First-principles data

Tl2AlCrF6 (I4/mmm)
functional: r2SCANh
calculated least direct gap: 1.72 eV
density: 6.50 g/cm³

LiLuBr2Cl2 (P2/c)
functional: hybrid DFT (HSE06)
calculated least direct gap: 5.32 eV

LiAlH4 (P3121)
functional: hybrid DFT (HSE06)
calculated least direct gap: 6.77 eV

Li2MgCdAs2 (P-4m2)
functional: hybrid DFT (HSE06)
calculated least direct gap: 1.56 eV

gallium orthoborate (P6322)
functional: DFT (r2SCAN)
calculated least direct gap: 4.64 eV

4H-gallium monoselenide
functional: hybrid DFT (HSE06)
calculated least direct gap: 1.87 eV
measured: GaSe (P63mc): band gap = 2.3 eV (film, 3 layers, 77 K, scanning tunnelling spectroscopy)

KMnO2 (Pmmn)
functional: r2SCAN+rVV10
calculated least direct gap: 2.36 eV

NaCdAs (P63/mmc)
functional: hybrid DFT (HSE06)
calculated least direct gap: 0.46 eV

PbZnInF7 (P1)
functional: hybrid DFT (HSE06)
calculated least direct gap: 6.10 eV
density: 6.04 g/cm³
energy above competing phases: 49 meV/atom

K2Cu2TiS4 (P42/mcm)
functional: hybrid DFT (HSE06)
calculated least direct gap: 2.80 eV
measured: band gap = 2.04 eV (optical absorption)

LiThRhSn (F-43m)
functional: hybrid DFT (HSE06)
calculated least direct gap: 1.60 eV

K4CdO2F2 (I4/mmm)
functional: r2SCANh
calculated least direct gap: 3.14 eV
density: 3.12 g/cm³